DFT results

| Compound | Symmetry | Case | Method | Mean atomic volume [Å³ per atom] | experiment |
|---|---|---|---|---|---|
| ordered Sn$_{0.5}$Ge$_{0.5}$ | P6$_{3}$/mmc, #194 | - | LAK | 26 | - |
| CoCu | Pmmn, #59 | - | RPBE | 12 | - |
| wurtzite GaN | P63mc | +0.5% biaxial strain in the (0001) plane | r2SCAN | 12 | unstrained GaN (P63mc): volume 11.52 Å³/atom (diffraction) |
| tetrarooseveltite (BiAsO$_{4}$) | - | -2% biaxial strain in the (001) plane | PET-MAD-S 1.6+D3(BJ) (machine-learned potential) | 12 | unstrained BiAsO4 (I41/a): volume 12.58 Å³/atom (diffraction) |
| GeHf$_{3}$O$_{8}$ | P2/m, #10 | - | PBEsol | 12 | - |
| NiZnSn2 | P-3m1 | at 7.5 GPa | r2SCAN | 18 | - |
| HfSiO$_{4}$ | I4$_{1}$md, #109 | - | LDA | 10 | HfSiO4 (I41/amd): volume 10.73 Å³/atom (diffraction) |
| rhombohedral AgBiSe2 | R-3m | +2.4% biaxial strain in the (11-20) plane | PBE | 26 | unstrained AgBiSe2 (R-3m): volume 24.77 Å³/atom (diffraction) |
| MgZnSc$_{4}$O$_{8}$ | F$\bar{4}$3m, #216 | +2.4% uniaxial strain along [001] | SevenNet-l3i5 (machine-learned potential) | 12 | - |
| Li$_{4}$CuNiO$_{4}$ | Aea2, #41 | - | PBE+U | 10 | - |
| Sn2Ge3Si7 | Cm | - | LDA | 22 | - |
| In$_{5}$GaTe$_{2}$Se$_{4}$ | P3m1, #156 | +1.5% uniaxial strain along [11-20] | PET-OMat-S+D3(BJ) (machine-learned potential) | 30 | - |